Benchmark for Gd2Sn2O7 (Fd-3m)

Lattice constant a
- calculated, DFT-PBE: 10.58 Å
- calculated, PBE+U: 10.59 Å
- calculated, DFT-PBEsol: 10.45 Å
- lab: 10.46 Å (pyrochlore)

Bulk modulus
- calculated, DFT-r2SCAN: 185 GPa
- lab: 193 GPa (polycrystal, ultrasonic resonance)
- lab: 192.8 GPa (powder, ultrasonic resonance)

Curie-Weiss temperature
- calculated, DFT-r2SCAN: -15 K
- lab: -10 K (pyrochlore, magnetic susceptibility)

Band gap
- calculated, DFT-PBEsol: 2.76 eV
- calculated, DFT-HSE06: 4.53 eV
- calculated, DFT-r2SCAN: 3.61 eV
- calculated, DFT-PBE: 2.64 eV
- lab: 4.9 eV (experimental value quoted from Pei et al.)

Highest zone-center phonon (calculated without LO-TO splitting)
- calculated, DFT-r2SCAN: 733 cm⁻¹
- calculated, DFT-PBEsol: 707 cm⁻¹
- lab: 741 cm⁻¹ (Raman)